First-principles data

L12 AgAu3 | PBE | density 16.25 g/cm³ | mean distance to the nearest neighbour 2.933 Å | lattice constant a 4.148 Å | mean distance from Au to its 12 nearest neighbours 2.933 Å | mean distance from Ag to its 12 nearest neighbours 2.933 Å
CoCuSn (P6_3/mmc), (11-20)-oriented surface, 8.5 Å film | PBEsol | density of states within about 0.2 eV of the Fermi level 1.047 states/eV per atom
Al2LiRh (Fm-3m) | r2SCAN (remark: doubtful: it includes the strain energy of another functional's geometry) | formation energy -0.76 eV per atom
orthorhombic SSn (Pnma), (0 1 0)-oriented surface, 6.0 Å film | revPBE | ionization potential 5.02 eV [expt.: SSn (Pnma): ionisation energy 4.71 eV (single crystal, 300 K, XPS)]
GeSb2Se4 (R3m), As substituting for Se (next to 3 Sb), 1 in 16 | rev-vdW-DF2 | substitution energy 0.49 eV
Rb2ScTlCl6 (Fm-3m) | PBE | calculated band gap 3.23 eV
GeCrTe3 (R-3), sheet, 1 layer | PBEsol | largest spin moment on one atom 3.092 μB
Janus SSeSn, 2D sheet, 3 layers | optB88-vdW (remark: doubtful) | ionization potential 6.58 eV
Ni6Se2Si (I4mm), (1 0 0)-oriented surface, 7.1 Å film | PBE | calculated band gap 0.00 eV
GeO4Si (I4_1md), (1 1 0)-oriented surface, 8.6 Å film | PBE0 | electron affinity 4.49 eV
MoO3S6W2 (Cmmm) | LDA | calculated band gap 0.00 eV
CoCu (P-3m1) | PBE | net magnetic moment 0.79 μB per atom
rhombohedral Br3CsGe (R3m), (11-20)-oriented surface, 12.0 Å film | PBE+D3 | electron affinity 3.46 eV
PbCrO4 (P21/c), (001) surface, 10.4 Å film | PBEsol (remark: doubtful) | ionization potential 7.34 eV
ZnCl2 (R-3m) | rev-vdW-DF2 | lattice constant a 3.560 Å | lattice constant c 17.35 Å | density 3.565 g/cm³ | mean distance to the nearest neighbour 2.472 Å | mean spacing of the layers 5.785 Å [expt.: ZnCl2 (phase not stated): density 2.91 g/cm³ (specific gravity)]
Co3Fe2Ga (P4/mmm) | LDA | net magnetic moment 1.63 μB per atom
TiZr, thin (100)-oriented layer, about 8 Å thick ({11-20} on the underlying hexagonal axes), with V for the outermost Ti | RPBE | work function 3.27 eV
CHf3N2 (I4/mmm), (1 1 0)-oriented surface, 6.9 Å film | rev-vdW-DF2 (remark: doubtful: it includes the strain energy of another functional's geometry) | surface energy 1.99 J/m²
InTe, thin (001)-oriented layer, about 9 Å thick | AM05 | density of states within about 0.2 eV of the Fermi level 0.421 states/eV per atom
TiV3Al2C2 (P3m1) | r2SCAN | density of states within about 0.4 eV of the Fermi level 0.487 states/eV per atom
HfO2 (P4_2/nmc), (1 0 0)-oriented surface, 8.9 Å film | PBE (remark: doubtful: it includes the strain energy of another functional's geometry) | surface energy 1.40 J/m²
InO3V (Pnma), (0 0 1)-oriented surface, 10.4 Å film | PBEsol | calculated band gap 0.00 eV
B6Y (Pm-3m), neutral yttrium self-interstitial (Y_i), 28-atom cell | r2SCAN | largest shift of a host atom 1.160 Å
Si4Ti3Zr (Pm), tungsten dopant on a zirconium site (W_Zr), 1 in 4 | LDA | substitution energy 1.75 eV
alpha-quartz GeO2 (P3_221) | HSE06@PBE | calculated band gap 5.04 eV [expt.: band gap 6.6 eV (hexagonal, quartz type)]
Cl8I3Sb (P-1) | SevenNet-l3i5 (machine-learned potential) (remark: doubtful: it includes the strain energy of another functional's geometry) | formation energy -0.47 eV per atom
WGeSi, (100) film, about 8 Å thick, with Sn for the outermost Ge | PBE | work function 4.53 eV
PtTe2 (P-3m1), (10-10)-oriented surface, 10.5 Å film | r²SCAN+SOC (remark: doubtful: it includes the strain energy of another functional's geometry) | surface energy 0.50 J/m²
AlInN2 (P3m1), (11-20)-oriented surface, 8.3 Å film | PBE0@PBE | calculated smallest direct gap 2.793 eV [expt.: Al0.5In0.5N (alloy, wurtzite, P63mc): optical gap 2.56 eV (film, sputtered on sapphire, degenerate n-type 10^20-10^21 cm-3, Burstein-Moss shifted)]
CsCl-type BrCs, (1 1 0)-oriented surface, 9.0 Å film | HSE06@PBE | calculated band gap 4.96 eV [expt.: bulk BrCs (Pm-3m): band gap 7.3 eV]
SiC (Cm) | PBE (remark: doubtful) | density of states within about 0.4 eV of the Fermi level 0.135 states/eV per atom
CrS4Ti (Cmmm), neutral titanium vacancy (V_Ti), 24-atom cell, from the pure elements | PET-OMat-S (machine-learned potential) | formation energy 6.10 eV